1. NaHgBS3 (space group P-6c2): r²SCAN+rVV10 volumetric mass density 4.14 g/cm3, energy relative to competing phases 21 meV atom⁻¹, cohesion energy 3.56 eV/atom
2. NaCaTi2VSiO10 (space group C2): DFT-r2SCAN elastic shear modulus 56 GPa, Young's modulus (Y) 141 GPa
3. CsLiMoO4 (space group F-43m): DFT-HSE06 theoretical smallest valence-to-conduction band separation at the same k-point 6.17 eV; vs experimental value: optical gap 4.2 eV (single crystal, optical absorption edge)
4. RbLiMg2Te3 (space group P3m1): r²SCAN+rVV10 cell volume per atom 32.9 Å³/atom
5. BiSbSe2S (space group P3m1): r²SCAN+D4 volumetric mass density 6.23 g/cm3
6. HfMo6Ga (space group Pm-3): the learned potential PET-MAD, at its own relaxed structure and not DFT's equilibrium volume predicted by a machine-learned interatomic potential 16.07 Å³/atom, MLFF-predicted E_form after MLFF relaxation 0.002 eV/atom, ML-potential decomposition energy (negative if stable, all structures relaxed with the same potential) 162 meV atom⁻¹
7. Ti3CO (space group R3m): DFT-r2SCAN cell volume per atom 11.5 Å³/atom
8. MnPS3 (space group C2/m): r²SCAN+rVV10 cell volume per atom 20.4 Å³/atom